formula; space group; system; method; remark; electron affinity [eV]; expt.
BAs; P6₃/mmc; 2D sheet, 2 layers; LDA; -; 5.01; -
LiAgTe; F-43m; (110) surface, 4.6 Å film; PBE; -; 2.88; -
SnGeSi; Cm; (010) surface, 4.2 Å film, hydrogen-capped; PBE; -; 3.20; -
Ga₃Al₂NP₄; R3m; (112̄0) surface, 5.6 Å film; PBEsol; -; 4.92; -
zinc blende SiGe; -; (110) surface, 15.7 Å film, hydrogen-capped; PBEsol; -; 3.63; -
corundum-type Ga₂O₃; -; (0001) surface, 6.7 Å film; BLYP; -; 3.81; Ga2O3 (C2/m): electron affinity 4 eV
WPBr; -; sheet; PBEsol; doubtful; 2.85; -
CdTiCl₆; -; Nb substituting for Ti (Nb(Ti)) in a sheet, 1 in 4; PBE; -; 5.56; -
In₂GaP₂As; P3m1; (112̄0) surface, 8.2 Å film; PBEsol; -; 3.98; -
Sn₅ZnO₆; Pm; 2D sheet, 1 layer; r2SCAN+D3(BJ); doubtful; 2.43; -
In₃NPAs; P3m1; (112̄0) surface, 4.0 Å film; PBEsol; -; 3.83; -
chalcopyrite LiInTe2; I-42d; (110) surface, 6.9 Å film; HSE06@PBE; -; 3.58; -
MgZnO₂; R3̄m; (101̄0) surface, 5.3 Å film; PBE; -; 3.80; -
InAl2N2As; P3m1; (11-20) surface, 5.2 Å film; PBEsol; -; 4.69; -
Zr₂Se₃S; Cm; 2D sheet, 1 layer; PBE0@PBE; -; 4.52; -
Al₅InSb₆; P31m; (101̄0) surface, 6.5 Å film; PBE+D4; -; 4.49; -
HfZrS₄; C2/m; 2D sheet, 1 layer; vdW-DF-cx; -; 5.30; -
NaNbCl₆; P2₁/c; 2D sheet, 1 layer; PBE; -; 5.39; -
rucklidgeite (PbBi2Te4); R-3m; sheet, 2 layers; rev-vdW-DF2; -; 4.60; -
monoclinic As₂Te₃; -; (100) surface, 7.0 Å film; PBEsol; -; 4.33; -
α-GeS; -; 2D sheet, 3 layers; LDA; -; 3.91; GeS (Pnma): electron affinity 4.11 eV (photoemission ionisation energy minus band gap)
GaSb; -; (110) surface, 8.8 Å film; PBE; -; 4.03; electron affinity 4.06 eV (single crystal, (110) face, photoelectric threshold minus gap)
GeSb₂SeTe₃; -; 2D sheet; PBE; doubtful; 4.68; -
2H-WTe2; P63/mmc; sheet, 2 layers; rSCAN; -; 3.78; -
WSSe; P3̄m1; 2D sheet, 2 layers; PBE; -; 3.36; -
HgTe; F4̄3m; (110) surface, 4.6 Å film; HSE06; -; 3.40; HgTe (F-43m): electron affinity 5.5 eV
CdHgSeTe; R3m; (112̄0) surface, 8.9 Å film; rev-vdW-DF2; -; 4.52; -
Ge; -; (111) surface, 16.6 Å film, hydrogen-capped; PBEsol; -; 4.24; -
Sc₃C₂F; P3̄m1; (112̄0) surface, 8.3 Å film; rSCAN; -; 2.88; -
Cd₃SeTe₂; P3m1; (112̄0) surface, 4.6 Å film; HSE06@PBE; -; 3.41; -
Sn₂S₃Se; Cm; 2D sheet, 2 layers; optB86b-vdW; doubtful; 5.27; -
ZrGeO₄; Cmmm; (010) surface, 10.0 Å film; r2SCAN; -; 5.92; -